DFT results

r²SCAN gives the Sb_{S} defect (3-fold site) in Mo4AlS8 (space group I-4m2) (on 1 of 16 sublattice sites) a density of states within about 0.4 eV of the Fermi level of 0.371 states/eV per atom, a spin polarisation near the Fermi level of -5.43 %, a net spin moment of the cell of 1.048 μB and a largest spin moment on one atom of 0.414 μB.
PBE predicts that LaPtGe (space group I41md) has a density of states within about 0.2 eV of the Fermi level of 0.630 states/eV per atom.
As measured, CuSbS2 (Pnma) has an electron affinity of 3.43 eV (XPS). r²SCAN gives chalcostibite CuSbS2(100) (slab thickness = 9.0 Å) an electron affinity of 4.7 eV.
Experimentally, bulk GaAs (phase not stated) has a band gap of 1.4 eV (n+ layer, rounded value). PBE predicts that the (10-10) surface of wurtzite GaAs (space group P63mc) (13.8 Å film) has a calculated band gap of 0.9 eV.
MACE-MPA-0+D3(BJ) (machine-learned potential) predicts that In3PAsSb (space group Imm2) has a volume of 30 Å³/atom.
r²SCAN predicts that TiMoN2 (space group P3m1) (remark: doubtful) has a largest spin moment on one atom of 0.483 μB.
GFN1-xTB (tight binding) predicts that the neutral Si_{i} defect in HfGeSi4N8 (space group I-4) (28-atom supercell) has a calculated widest gap near the Fermi level of 1.149 eV and a calculated gap between filled and empty levels of 1.149 eV.
r²SCAN predicts that Hf3ZrNbC3N2 (space group Imm2) has a mean distance from Zr to its 6 nearest neighbours of 2.305 Å.
PBE gives Au2Ag (space group Immm) a density of states within about 0.4 eV of the Fermi level of 0.257 states/eV per atom.
PBE gives a neutral Mg-on-Ta antisite (site 1 of 2) in MgHfTa2O8 (space group C2) (24-atom cell) a net spin moment of the cell of 3 μB.
As measured, Sn (Fd-3m) has a volume of 34.19 Å³/atom (diffraction). SevenNet-0 (machine-learned potential) gives alpha-Sn (space group Fd-3m) a volume of 37 Å³/atom.
When WSSe (R3m) is measured, the optical gap is 1.84 eV (film, 1 layer, photoluminescence band centre). HSE06@PBE gives WSSe (space group R3m) a calculated band gap of 1.3 eV.
PET-OMat-S (machine-learned potential) gives the As_{Si} defect in B31 NiSi (on 1 of 16 sublattice sites) a substitution energy of 0.7 eV.
PBE predicts that ZrSnSiGeO8 (space group Pmmm) (remark: doubtful: it includes the strain energy of another functional's geometry) has an energy of formation of -2.0 eV/atom.
LDA gives the neutral B_{P} defect (next to 3 B and 1 Ga) in GaBP2 (space group P3m1) (36-atom supercell) (remark: doubtful) a calculated widest gap near the Fermi level of 0.364 eV and a calculated gap between filled and empty levels of 0.000 eV.
r²SCAN predicts that InGaP2(11-20) (space group R-3m) (slab thickness = 7.5 Å) has a surface energy of 0.5 J/m2.